r2SCAN meta-GGA predicts that Co₃Al in P4/mmm has an energy of formation of -0.28 eV per atom.

PET-MAD-S 1.6 (machine-learned potential) predicts that K2TaBr6 in Fm-3m has a volume of 31.7 Å³ per atom.

PET-MAD-S 1.6 (machine-learned potential) predicts that Li₆Pb₄TaNbN₈ in C2 has a shear modulus (Hill average) of 26.17 GPa, a Young's modulus (Hill average) of 66.64 GPa, a Poisson's ratio (Hill average) of 0.273, a longitudinal speed of sound in a polycrystal of 3.504 km/s, a transverse speed of sound in a polycrystal of 1.956 km/s and an elastic Debye temperature of 261.4 K.

rev-vdW-DF2 gives Ti₃S₃Se₂Te in P3m1 a density of states within about 0.2 eV of the Fermi level of 0.353 states/eV per atom.

HISS gives ZrTiSi in P4/nmm a density of states within about 0.2 eV of the Fermi level of 0.582 states/eV per atom.

GGA-PBEsol predicts that Li₂ZnBr₂I₂ in P1 (uniaxial [010] strain of -1%) has a volume of 30.0 Å³ per atom.

revTPSS gives TaCrW in P-4m2 a density of states within about 0.4 eV of the Fermi level of 0.923 states/eV per atom.

r2SCAN+D3(BJ) predicts that Si₂HCl₅ in P2₁/c (external pressure of 0.5 GPa) has a volume of 24.7 Å³ per atom.

B3LYP predicts that PbCd₃S₄ in Pm has an onset of strong absorption (10 per μm) of 3.273 eV, a reflectance at 589 nm of 18.35 %, a refractive index at 589 nm of 2.499, an extinction coefficient at 589 nm of 0.000, a refractive index at 193 nm of 2.369 and an extinction coefficient at 193 nm of 1.782.

DD-r2SCANH gives Sn₃ZnO₄ in Amm2 a computed smallest direct gap of 3.148 eV.

GGA-PBEsol predicts that RbMnSe₂ in I-4m2 has an energy of formation of -0.62 eV per atom.

r2SCAN meta-GGA gives Y₂Ni₃InGe₄ in P-4m2 a density of 7.362 g/cm³, a mean distance to the nearest neighbour of 2.535 Å, a lattice constant a of 4.074 Å, a lattice constant c of 10.32 Å and a mean distance from the In site to its 8 nearest neighbours of 2.754 Å.

r2SCAN meta-GGA gives CMn₂ in C2/m (90° spin spiral) (remark: doubtful) a volume of 10.4 Å³ per atom.

GGA-PBEsol predicts that HfTiIr4Zn2 in I-4m2 has a volume of 14.6 Å³ per atom.

PET-OMat-S (machine-learned potential) predicts that In₄GaAs₃Sb₂ in Imm2 (+0.75% equibiaxial strain in (010)) has an energy relative to the unstrained cell of 0.794 meV/atom and a mean in-plane stress, positive in tension of 0.692 GPa.

PBEsol+DMFT predicts that Ca₂MnO₃ in Immm (uniaxial [010] strain of +3.6%, laterally clamped) has a largest lasting moment of a d shell in the paramagnet of 4.868 μB and a largest instantaneous moment of a d shell of 4.881 μB.

MACE-MPA-0 (machine-learned potential) gives BeCdHgS3 in P3m1 a shear modulus (Hill average) of 17.39 GPa, a Young's modulus (Hill average) of 47.40 GPa, an elastic constant C11 of 77.09 GPa, an elastic constant C12 of 44.82 GPa, an elastic constant C13 of 38.78 GPa and an elastic constant C33 of 128.5 GPa.

rev-vdW-DF2 gives La₂Sb₂O₄I₃Br in I4mm a hole mass (harmonic mean over directions) of 1.218 m_e.

PBEsol+DMFT gives Hf₂Co in I4/mcm a largest lasting moment of a d shell in the paramagnet of 0.141 μB, a largest instantaneous moment of a d shell of 1.432 μB and a mass enhancement of the quasiparticles of 1.118.

rVV10 predicts that C₈H₆Se₂ in P2₁/c has a hole mass (harmonic mean over directions) of 2.397 m_e.

In experiments on unstrained EuZnIn (alloy, Imma), the saturation moment per atom is 2.333 μB (in a saturating field, 5 K, magnetisation). GGA-PBEsol predicts that EuZnIn in Imm2 (+1.6% biaxial strain in the (001) plane, other dimensions held) has a net moment of 2.33 μB per atom.

PET-OMAD-S (machine-learned potential) gives ZnRhTe in F-43m (-2.4% equibiaxial strain in (110)) a volume of 18.7 Å³ per atom.

TM predicts that LuCu2Si in Cmcm has a computed band gap of 0.00 eV.

r2SCAN meta-GGA gives AgAu₅In₄Sb₄ in P-1 a longest distance from In to its first shell of neighbours of 2.903 Å.